PrCd2 (P6/mmm): calculated and measured properties

Formation energy. In the lab it is -138 kJ/mol, or -0.4768 eV/atom (formation enthalpy, powder, 298 K, solution calorimetry in liquid Sn). Calculations give -0.339 eV/atom with PBEsol and -0.405 eV/atom with r2SCAN.

Lattice constant a. Measurements give 5.045 Å (powder X-ray diffraction) and 5.043 Å (single crystal, single-crystal X-ray diffraction). Calculations give 5.103 Å with PBEsol.

Lattice constant c. In the lab it is 3.455 Å (single crystal, single-crystal X-ray diffraction) and 3.446 Å (powder X-ray diffraction). Calculations give 3.065 Å with PBEsol.